Benchmark for Rb2AgI3 (Pnma)

Density: expt.: 4.23 g/cm³ (K2AgI3 type, single crystal, measured density) | calculated: r²SCAN+rVV10 4.47 g/cm³; HSEsol 4.46 g/cm³
Volume: expt.: 41.90 Å³/atom (diffraction) | calculated: r²SCAN+rVV10 40.8 Å³/atom; HSEsol 40.9 Å³/atom